First-principles data

| Compound | Symmetry | Theory | Result | experiment |
|---|---|---|---|---|
| ZnTe (zinc telluride) | P6₃mc, no. 186 | r²SCAN+rVV10 | computed minimum direct energy gap 1.85 eV; computed SOC-corrected band gap 1.58 eV | ZnTe (F-43m): band gap 2.26 eV, band gap 2.26 eV (298 K) |
| Fe2Rh4GaAl | P4/mmm | r2SCAN | reflectance (λ = 450 nm) 57 %; reflectance (λ = 550 nm) 56 %; reflectance (λ = 633 nm) 52 %; reflectance (λ = 650 nm) 52 % | - |